Simulation summary

Within PBEsol, a (112̄0)-oriented Pt₂NiCuAl₅ surface (P3m1, trigonal) (8.1 Å film) is found to have a surface energy per unit area of 1.46 J/m².
A neutral Si vacancy (site 1 of 2) in HfZrSi2O8 (I-4m2) (36-atom cell) was studied in WC, where its total magnetic moment per cell equals 4 Bohr magnetons and its maximum atom-resolved spin moment equals 0.807 Bohr magnetons.
Within MACE-MPA-0 (machine-learned potential), Sc₃In₂N₅ (C2/m, monoclinic) is found to have a ΔHf of -1.05 eV per atom.
Substitutional Zn on the In site (Zn_{In}) (site 3 of 3) in InGaP₂ (P3m1, trigonal) (1 in 9) was studied in LDA (remark: doubtful: it includes the strain energy of another functional's geometry), where its ΔE_sub equals 0.27 eV.
a (112̄0)-oriented In₅As₄Sb surface (R3m, rhombohedral) (6.6 Å film) was studied in PBEsol, where its conduction band minimum below the vacuum level equals 4.54 eV.
A (101̄0)-oriented slab of ZrGe (about 10 Å thick) was studied in PW91 (remark: doubtful), where its electronic density of states near the Fermi level (within about 0.2 eV) equals 0.291 states/eV per atom.
A (010) film of FeNiB2 (about 9 Å thick (on the ordered crystal's own axes), with Mn for the outermost Fe) was studied in LDA, where its magnetization M equals 0.14 Bohr magnetons per atom.
Within PW91, the (110) surface of CrAu4 (I4/m) (4.6 Å film) is found to have an electronic density of states near the Fermi level (within about 0.2 eV) of 0.552 states/eV per atom, a spin polarisation in the vicinity of the Fermi level of 46.99 % and a maximum atom-resolved spin moment of 3.648 Bohr magnetons.
Within PBE+D3(BJ), a 2D sheet of brucite (MgH₂O₂) (2 layers) is found to have a computed direct band gap of 3.415 eV.
Mg2H4MoWO10 (P1) was studied in PBE0@PBE, where its computed energy band gap equals 6.73 eV.
Within PBEsol, β-quartz GeO₂ (P6₂22, hexagonal) is found to have a density of 3.526 g cm⁻³, an average nearest-neighbour interatomic distance of 1.736 Å, a lattice parameter a of 5.380 Å, a cell length c of 5.897 Å and a mean interatomic distance between germanium and its 4 nearest neighbouring atoms of 1.736 Å. Measurements on GeO2 (phase not stated) find a density of 4.25 g/cm³.
Within PBE, neutral H in an interstitial position (Hᵢ) in Ga₃AsSb₂ (Cm, monoclinic) (30-atom cell, from the pure elements) (remark: doubtful) is found to have an energy of formation of 1.01 eV.
Within r2SCAN, Mg₄ZnCd₂O₇ (Cm, monoclinic) is found to have a volume of 10.6 Å³ per atom.
Within r2SCAN+rVV10, the (100) surface of TiPdSi2 (Pmn21) (3.9 Å film) is found to have an electronic density of states near the Fermi level (within about 0.2 eV) of 0.626 states/eV per atom.
Within r2SCAN, cinnabar CdTe (P3121) is found to have a volume of 31.4 Å³ per atom. Experimentally, CdTe (F-43m) has a volume of 34.01 Å³/atom (diffraction).
A neutral Al-site vacancy (V_{Al}) (site 2 of 2) in MnZnAl₄Te₈ (P1, triclinic) (28-atom cell, from the pure elements) was studied in PBEsol, where its energy of formation equals 2.50 eV.
SiSn (P6̄m2, hexagonal) was studied in LDA, where its volume equals 25.8 Å³ per atom.
Within PBE+D3(BJ), a 2D sheet of Sb₂OTe₂ (C2/m, monoclinic) (2 layers) is found to have an IP of 4.49 eV.
Within HSE06@PBE, a (112̄0)-oriented MgZnSe₂ surface (P3m1, trigonal) (8.3 Å film) is found to have a computed direct band gap of 3.256 eV.
Within LDA, a (001)-oriented MgGeO₃ surface (C2/m, monoclinic) (5.9 Å film) is found to have an IP of 7.10 eV.
a (110)-oriented β-SiC surface (15.4 Å film, hydrogen-capped) was studied in PBEsol, where its γ (relative to bulk and molecular H₂) equals -0.034 J/m².
Within LDA, a sheet of ZrNCl (R-3m) (2 layers) is found to have an electron effective mass m* of 0.58 mₑ.
Zn4TeSe3 (P-43m) was studied in LDA (remark: doubtful: it includes the strain energy of another functional's geometry), where its ΔHf equals -0.57 eV per atom.
Within PBE, BaTa3O6 (Cm) is found to have an electronic density of states near the Fermi level (within about 0.4 eV) of 0.329 states/eV per atom.
The (100) surface of Fe2Ni3 (C2/m) (10.6 Å film) was studied in r2SCAN (remark: doubtful: it includes the strain energy of another functional's geometry), where its surface energy per unit area equals 2.48 J/m².
Within SevenNet-l3i5 (machine-learned potential), Ni₂Ge (Pnma, orthorhombic) is found to have a ΔHf of -0.33 eV per atom. As measured, it has a formation enthalpy of -110.1 kJ/mol.
The (100) surface of YScN2 (P4/nmm) (10.1 Å film) was studied in SCAN, where its computed direct band gap equals 1.013 eV.
Within r2SCAN, substitutional N on the O site (N_{O}) (next to 2 Sn) in Ba₂ZrSnO₆ (P4/mmm, tetragonal) (8.33% N) is found to have a total magnetic moment per cell of 1 Bohr magnetons and a maximum atom-resolved spin moment of 0.564 Bohr magnetons.
Within PBEsol, B₄C (Cm, monoclinic) is found to have a ΔHf of -0.11 eV per atom. Measurements on B4C (R-3m) find a formation enthalpy of -71.13 kJ/mol (298 K).
A (111)-oriented slab of Al₃Co (about 11 Å thick) was studied in LDA, where its electronic density of states near the Fermi level (within about 0.2 eV) equals 0.464 states/eV per atom.
Pb₃C₂Ge (P3m1, trigonal) was studied in LDA, where its electronic density of states near the Fermi level (within about 0.2 eV) equals 0.241 states/eV per atom.
A neutral Si-site vacancy (V_{Si}) (site 1 of 2) in MgZnSi₂N₄ (Pc, monoclinic) (32-atom cell) was studied in r2SCAN+D3(BJ)-ATM, where its total magnetic moment per cell equals 4 Bohr magnetons and its maximum atom-resolved spin moment equals 0.565 Bohr magnetons.